Task: estimate the r²SCAN result for Ti3Tl (Pm-3n).
Answer: bulk modulus K 112 GPa

Q: What does HSE06+D3 give for BSF (P6_3mc)?
A: The volume is 14 Å^3/atom.

Q: What does HSE give for RaNbO3 (P63/mmc)?
A: The volume is 15 Å^3/atom.

Task: estimate the r2SCAN, for the best-conducting or the mean polarisation result for Co2C (dicobalt carbide) (Pnnm) (remark: above a zero of ε1 at 0.27 eV that is too damped to count).
Answer: lowest plasmon resonance energy (max-conductivity or avg. polarization) 13.05 eV

Q: What does Boltzmann equation in r2SCAN, with Zn's mass set to 9 give for ZnBeO2 (I-42d) (temperature: 300, mass of: Zn, mass: 9.0)?
A: The Tr(κ_ph)/3 at room temperature from the phonon Boltzmann equation at the r2SCAN level, with one atomic species assigned a different mass is 77.25 W/m·K, the largest eigenvalue of κ_lat (r2SCAN, phonon BTE, T = 300 K, one element's mass altered) is 80.31 W/m·K, the lowest directional κ_L at room temperature (r2SCAN, phonon BTE, mass of one element altered) is 71.12 W/m·K, the r2SCAN-BTE phonon thermal conductivity anisotropy factor (highest/lowest direction) at room temperature after changing the atomic mass of one element is 1.13, the isotopically pure average lattice thermal conductivity at room temperature (r2SCAN, BTE, one element's mass changed) is 78.59 W/m·K and the average frequency-normalised phonon broadening at room temperature from Boltzmann transport in r2SCAN with a modified mass for one element is 0.39 %.

Q: What does HSE give for Sn18Ge5 (I-43m)?
A: The computed band gap is 0.4 eV.

Q: What does r²SCAN give for NaMo3Te3 (P63/m)?
A: The volume is 25 Å^3/atom.

In experiments on MgH2 (P42/mnm), the volume is 10.27 Å³/atom (diffraction).
Q: What does HSE give for MgH2 (P-31m)?
A: The volume is 10 Å^3/atom.

Q: What does DD-r2SCANH with spin-orbit coupling give for RbRu(CN)3 (Fm-3m)?
A: The computed band gap is 4.8 eV.

In experiments on ZrB12 (Fm-3m), the volume is 7.82 Å³/atom (293 K, diffraction).
Q: What does r²SCAN give for ZrB12 (Fm-3m)?
A: The volume is 8 Å^3/atom.

Q: What does Boltzmann equation in the hybrid HSE06+D3 give for Mo2AsTe4 (P-3m1) (temperature: 300) (remark: relaxed again to a volume 11% smaller than its try's)?
A: The HSE06-BTE average phonon linewidth normalized by frequency at room temperature is 0.34 % and the relative weight of the Wigner coherence term in κ_lat at room temperature (BTE with the HSE06 hybrid functional) is 0.46 %.

Task: estimate the r2SCAN+U result for CuMgV2O7 (P2/c).
Answer: shear modulus 37 GPa and Young's modulus of elasticity 97 GPa

Q: What does r2SCAN+rVV10 give for KIn5Te6 (P-3m1)?
A: The mass per unit volume is 6.18 g cm⁻³, the ΔE vs. competing phases is 56 meV/atom, the cohesion energy is 2.96 eV/atom and the density of states at the Fermi energy is 0.29 per eV per atom.

Task: estimate the r²SCAN result for Tc3O8 (P4/mmm) (remark: the magnetic order is undecided).
Answer: magnetization M 0.0 μB/atom

As measured, YPdBi (F-43m) has a band gap of 0.1 eV (4.6 K, scanning tunnelling spectroscopy).
Task: estimate the HSE result for half-Heusler yttrium palladium bismuthide (F-43m).
Answer: computed band gap 0.3 eV

Q: What does r²SCAN give for Lu5Ir3 (P6_3/mcm)?
A: The shear modulus is 36 GPa and the Young's modulus of elasticity is 98 GPa.

Task: estimate the r2SCAN+U result for Cu2BeO4 (I4_1/amd).
Answer: computed band gap 0.9 eV

Task: estimate the Meep, on r2SCAN with the gap of HSE06 result for TlGa3Al4I16 (P2).
Answer: WGP ER (λ = 193 nm) 42.6 dB and optical transmission through the wire-grid polarizer (WGP) at 193 nm 29 %

Task: estimate the r2SCAN, from the Fermi surface result for Sr2AlGeO6 (Fm-3m).
Answer: average plasma frequency ω_p 2.32 eV

Task: estimate the r²SCAN result for ZnGaPS (P3m1) (temperature: 300, grain: 20).
Answer: largest eigenvalue of κ_lat (r2SCAN, phonon BTE, T = 300 K) 31.29 W/m·K, directionally averaged lattice thermal conductivity κ_l at room temperature for a monoisotopic composition (Peierls–Boltzmann equation, r2SCAN) 30.52 W/m·K, four-phonon scattering fraction for heat-carrying modes at room temperature from the Boltzmann transport equation with r2SCAN 13.1 %, MFP below which phonons contribute 50% of κ_lat at room temperature (r²SCAN, BTE) 564.3 nm, κ_ph,a (300 K, r2SCAN BTE) 31.29 W/m·K and r2SCAN lattice thermal conductivity κ_L in the b direction at room temperature from the phonon Boltzmann equation 31.29 W/m·K

Q: What does r2SCAN, from the Fermi surface give for Rb2GeH2 (P-1)?
A: The average plasma frequency ω_p is 1.87 eV.

Task: estimate the Boltzmann equation in r2SCAN+U result for LiMoO2 (R-3m) (temperature: 300, grain: 20) (remark: without scattering by spins).
Answer: r2SCAN+U BTE lattice thermal conductivity κ_lat at room temperature, averaged over x, y and z 6.76 W/m·K, minimum over directions of the lattice thermal conductivity κ_l at room temperature from Boltzmann transport using r2SCAN with a Hubbard U correction 4.32 W/m·K, κ_lat anisotropy ratio (max/min) at room temperature from BTE calculations using r2SCAN with a Hubbard U correction 1.85 and average lattice thermal conductivity at room temperature for a grain size of 20 nm (r2SCAN+U) 4.4 W/m·K

Q: What does r²SCAN give for Sc4SbSeBr4 (P-3m1)?
A: The principal plasma energy ratio ħω_p,mid/ħω_p,max is 1, the solar absorptance of a flat surface is 64 %, the light transmittance τ_v of a layer of thickness 200 nm under daylight illumination is 1 %, the negative of the ratio of the real to the imaginary part of the permittivity at 555 nm is 0.00, the 555 nm reflectivity is 21 % and the reflectance contrast between polarisations at 555 nm is 22 points.

Task: estimate the AMSET without the carriers' screening of phonons (r2SCAN's bands fitted to HSE06's, with spin-orbit coupling) result for ordered AgInTe1.5Se0.5 (C2) (temperature: 900, bands: hse06, carriers: holes, doping: 19).
Answer: AMSET hole drift mobility at T = 900 K 18 cm²/(V s), μ_h (AMSET, 900 K, second-best axis) 17 cm²/(V s), Fröhlich scattering fraction for holes in the impurity-free crystal at 900 K 89 %, polar optical phonon scattering rate of holes in the pure crystal at 900 K 124.8 per ps, hole drift mobility μ computed using AMSET at a carrier density of 10¹⁹ cm⁻³ and 900 K 16 cm²/(V s) and AMSET electrical conductivity at 900 K for a hole concentration of 10¹⁹ cm⁻³ 26 S/cm

Task: estimate the derived from AMSET without the carriers' screening of phonons (r2SCAN's bands fitted to HSE06's, with spin-orbit coupling), and from the phonons' Boltzmann equation (r2SCAN) result for CuTaWSe4 (Pmn2_1) (temperature: 300).
Answer: ZT_max (p-type, T = 600 K, κ_ph scaled from 300 K) 0.36

Task: estimate the r²SCAN result for Ba2MgNbO6 (Fm-3m).
Answer: shear modulus 68 GPa and Young's modulus of elasticity 172 GPa

Q: What does strained cells' stresses (r2SCAN+rVV10) give for PbSnS2 (P2_1/c) (temperature: 600, bands: hse06, carriers: electrons, doping: 19)?
A: The longitudinal elastic modulus (AMSET input) is 63 GPa.

Q: What does r²SCAN give for the (111) surface of Sr2LaAlO5 (P21/c)?
A: The E_surf is 1.1 J m-2.

Q: What does r2SCAN+U give for K3Ga2V3O12 (C2/c)?
A: The mass per unit volume is 3.73 g cm⁻³ and the ΔE vs. competing phases is 47 meV/atom.

Q: What does r2SCANh give for NdPaO4 (I41/amd)?
A: The volume is 14 Å^3/atom.

Q: What does strained cells' levels (r2SCAN, without spin-orbit coupling) give for ordered Mg0.75Zn0.25O (Pm-3m)?
A: The CBM deformation potential E_def is 7.2 eV.

Q: What does r²SCAN give for HfGeO4 (I41/a) (temperature: 300)?
A: The κ_ph ∥ c (300 K, BTE, r2SCAN) is 9.62 W/m·K.